{"compound": "3R-NbS2", "measured": "bulk modulus = 57 GPa (3-layer polytype, powder X-ray diffraction in a diamond anvil cell to 14 GPa)", "method": "PBE+D3(BJ)", "bulk modulus K [GPa]": 57}